Calculated properties

PBEsol+U gives Mg2CdZnTe4 (Pmm2) a volume of 32.0 Å³ per atom. vdW-DF3-opt1 predicts that LaZnCu4 (F-43m) has a volume of 15.3 Å³ per atom. PET-MAD-S 1.6 (machine-learned potential) gives BaC2 (C2/c) a volume of 23.5 Å³ per atom. HSEsol+SOC gives BeZnGe2P2As2 (P1) a volume of 19.4 Å³ per atom. r2SCAN+D4 gives CsICl2 (cesium dichloroiodide) (R-3m) a volume of 35.4 Å³ per atom. In the lab, it shows a volume of 35.27 Å³/atom (diffraction). r2SCAN+rVV10+SOC gives Pb4SeS2Te (C2/m) a volume of 28.5 Å³ per atom. DFT-PBEsol predicts that Cd2OS (P3m1) (external pressure of 1 GPa) has a volume of 19.8 Å³ per atom. DFT-r2SCAN gives SrSnSe2 (P4/mmm) a volume of 29.3 Å³ per atom. PET-MAD-S 1.6 (machine-learned potential) predicts that BaAuGa2Al (I-4m2) has a volume of 22.4 Å³ per atom. DFT-PBEsol predicts that Hf2Nb2Cu (I4/mmm) has a volume of 17.8 Å³ per atom. DFT (LDA) gives CdCuTeF (P4/nmm) a volume of 16.8 Å³ per atom. MACE-MPA-0 (machine-learned potential) gives MnAlSn (I4mm) a volume of 17.0 Å³ per atom. AM05 gives BaLaZn2Si2 (P-3m1) a volume of 23.8 Å³ per atom. HISS+SOC gives Al4SnSb (P4/mmm) a volume of 22.9 Å³ per atom. DFT-r2SCAN gives Ta2NbSi2 (P4/mbm) a volume of 15.7 Å³ per atom. DFT-r2SCAN predicts that TiRuC (Pmn21) has a volume of 11.9 Å³ per atom. DFT-r2SCAN predicts that Hf2TaSi6 (C222) has a volume of 15.4 Å³ per atom. DFT-PBEsol predicts that IrRhPt10 (I4/mmm) has a volume of 14.8 Å³ per atom. DFT-PBEsol predicts that Cu2GeSSe2 (Cmc2_1) has a volume of 20.0 Å³ per atom. DFT-r2SCAN predicts that Ag2B2Te3Se (C2) has a volume of 22.9 Å³ per atom. DFT-HSE06 gives CdSnPAs (I2_12_12_1) (-2% (100) biaxial strain) a volume of 26.4 Å³ per atom. DFT-PBEsol gives YAu2Mg2 (I4/mmm) a volume of 20.9 Å³ per atom. DFT-PBEsol predicts that MgCd2Te3 (Cmc2_1) (uniaxial strain ∥ [001]: -2.25%) has a volume of 33.6 Å³ per atom. DFT-PBEsol gives NaAg2TlCl6 (R3) a volume of 24.3 Å³ per atom. TM gives ZnSb2 (I4_122) a volume of 26.3 Å³ per atom. DFT-PBEsol gives IrO2 (iridium oxide) (P4_2/mnm) (-3.6% (110) biaxial strain) a volume of 10.0 Å³ per atom. When unstrained IrO2 (P42/mnm) is measured, the volume is 10.68 Å³/atom (diffraction). DFT-HSE06 predicts that Sr2AlBiO6 (I4/m) has a volume of 12.4 Å³ per atom. MS-PBEl predicts that Ba2AgMg (Amm2) has a volume of 41.6 Å³ per atom. SevenNet-l3i5 (machine-learned potential) predicts that Hf2CS MAX phase (P6_3/mmc) has a volume of 14.9 Å³ per atom. LAK predicts that SrHfPd2Al (I-4m2) has a volume of 22.7 Å³ per atom. PET-OMat-S (machine-learned potential) gives MgCuNi2C (P4/mmm) a volume of 11.4 Å³ per atom. PBEsol+D3(BJ) gives Li2TlAlSe4 (I-4) (-3% (001) biaxial strain) a volume of 23.3 Å³ per atom.